Computed values

When Cu3AsSe4 (space group Amm2) is calculated with PBEsol, the volume is 21.2 Å³ per atom.
We ran PBEsol on SrMgAg₂In₂ (space group P3̄m1) ((0001) biaxial strain, ε = +1%) and found that its volume is 24.4 Å³ per atom.
We ran r²SCAN on PuRhIn (space group P6̄2m) (remark: not the ground state) and found that its volume is 21.6 Å³ per atom.
When Ge₅Si₄C (space group Imm2) is calculated with GFN1-xTB (tight binding), the volume is 20.2 Å³ per atom.
When Hf₂V₆SiGe₃ (space group C2) is calculated with PBEsol, the volume is 14.8 Å³ per atom.
We ran PBEsol on Pb2SnZnS4 (space group Pm) (at 2 GPa) and found that its volume is 25.1 Å³ per atom.
We ran OFR2 on WAu3 (space group Pmmn) (+0.75% uniaxial strain along [010]) and found that its volume is 16.7 Å³ per atom.
We ran PBEsol on NbMoCo₆ (space group P6̄m2) and found that its volume is 11.3 Å³ per atom.
We ran LDA on Nb₂Pt (space group I4/mcm) and found that its volume is 16.9 Å³ per atom.
We ran Stillinger-Weber (force field) on Cd3HgS4 (space group Amm2) (-1.5% biaxial strain in the (010) plane) and found that its volume is 26.7 Å³ per atom.
We ran PBEsol on PbGe14Si (space group P3m1) and found that its volume is 23.7 Å³ per atom.
When ZrNi₂Si (space group P6₃/mmc) is calculated with PBEsol, the volume is 13.5 Å³ per atom.
When germanium disulfide (GeS₂) (space group P3₁21) is calculated with HSE06, the volume is 23.4 Å³ per atom. When GeS2 (I-42d) is measured, the volume is 22.88 Å³/atom (diffraction).
When Co6Al5Ga3 (space group Pm) is calculated with PBEsol, the volume is 12.6 Å³ per atom.
When BaSrCeFeO₆ (space group F4̄3m) is calculated with r²SCAN, the volume is 13.7 Å³ per atom.
When CI₂Se₄ (space group Pna2₁) is calculated with r²SCAN+D3(BJ) (remark: doubtful: it relaxed to a cell whose proportions differ from the given one's by over 8%), the volume is 30.2 Å³ per atom.
We ran r²SCAN on Nb2Co2GaBi (space group I-42d) and found that its volume is 16.9 Å³ per atom.
We ran r²SCAN+rVV10 on Pb₂SnS₃ (space group Amm2) (uniaxial [001] strain of -1.5%) and found that its volume is 24.9 Å³ per atom.
We ran PBEsol on CrPd2 (space group P21/m) and found that its volume is 14.0 Å³ per atom.
When spinel CuRh₂Se₄ is calculated with r²SCAN, the volume is 19.6 Å³ per atom.
We ran GFN1-xTB (tight binding) on Ti₆O (space group P3̄1c) and found that its volume is 15.8 Å³ per atom. Experimentally, Ti6O (P-31c) has a volume of 15.49 Å³/atom (diffraction).
We ran PBEsol on CrFe₃ (space group P6̄m2) and found that its volume is 10.2 Å³ per atom.
When Ba₂CuAgSb₂ (space group P6̄m2) (uniaxial [112̄0] strain of +1%) is calculated with r²SCAN, the volume is 30.8 Å³ per atom.
When C₁₀H₉IN₂O (space group P1̄) is calculated with rVV10, the volume is 10.7 Å³ per atom.